Simulation summary

* BaRhSi<sub>2</sub> in No. 166: DFT-PBEsol bulk modulus 88 GPa
* Cu2SnCl6 in R-3: revPBE0 computed smallest direct gap 3.062 eV
* half-Heusler YNiBi, pressurized to 4 GPa: DFT-PBEsol computed smallest direct gap 1.023 eV
* Ti6NbV2Zn3 in Cmmm: AM05 (remark: doubtful: it includes the strain energy of another functional's geometry) formation energy -0.1 eV per atom
* Sr<sub>2</sub>NiAl<sub>2</sub>Ga in No. 187: DFT-HSE06 computed band gap 0.0 eV
* TaWMo2N4 in Amm2: WC (remark: doubtful: it includes the strain energy of another functional's geometry) formation energy -0.9 eV per atom
* Ba<sub>2</sub>SrCaCd in No. 123: DFT-PBEsol (remark: without LO-TO splitting) highest zone-center phonon 199 cm⁻¹
* SrSnO3 in R-3c: HSE06+BSE refractive index at 589 nm with excitons 2.083
* Co<sub>6</sub>ZnGaPb<sub>4</sub> in No. 191: PET-OMat-S (machine-learned potential) lowest optical phonon at the zone centre (negative if imaginary) 53.59 cm⁻¹
* beta-V2O5 in P21/m: HSE06+D3(BJ) computed smallest direct gap 3.344 eV; vs lab value: V2O5 (Pmmn): smallest direct gap = 2.3 eV (powder, diffuse reflectance)
* WMoSi2C4 in P3m1, +2% uniaxial strain along [0001]: WC density of states within about 0.2 eV of the Fermi level 0.419 states/eV per atom
* VHfTaC<sub>3</sub> in No. 44: MS-B86bl density of states within about 0.2 eV of the Fermi level 0.377 states/eV per atom
* ordered Mg<sub>0.5</sub>Zn<sub>0.5</sub>O in No. 59, pressurized to 4 GPa: TASK computed band gap 4.3 eV; vs lab value: Mg0.5Zn0.5O (alloy): band gap = 4.5 eV (film)
* BaSr3H4P4 in Imm2: MS-PBEl computed smallest direct gap 1.784 eV
* GaNbO4 in Cmcm: HISS computed band gap 6.0 eV
* Hg5MgS4Te2 in P3m1: DFT-PBEsol formation energy -0.3 eV per atom
* Ti<sub>4</sub>Ir<sub>3</sub>RhSb<sub>4</sub> in No. 215: DFT-HSE06 computed band gap 1.7 eV
* Ag<sub>3</sub>Al<sub>2</sub>GaSe<sub>6</sub> in No. 157: PET-OMat-S (machine-learned potential) highest zone-centre vibration of the computed cell 312.0 cm⁻¹, energy of mixing from AgAlSe2 and AgGaSe2 in the P3m1 structure 1.003 meV/atom
* W<sub>3</sub>Ti in No. 225: HISS mean Fermi velocity 6.823 10⁵ m/s
* AgIn<sub>2</sub>NiBi<sub>2</sub> in No. 22: DFT (LDA) volume 22 Å³ per atom
* Nb<sub>2</sub>Pt in No. 140, +0.8% isotropic strain within the (001) plane: HISS+SOC volume 18 Å³ per atom
* WSiC<sub>2</sub> in No. 160: DFT (LDA) (remark: doubtful: it includes the strain energy of another functional's geometry) formation energy 0.3 eV per atom
* Sr3ZnN2O in P4/mmm: r²SCANh computed band gap 1.8 eV
* CaZn<sub>3</sub>In in No. 107: PBEsol+SOC density of states within about 0.2 eV of the Fermi level 0.430 states/eV per atom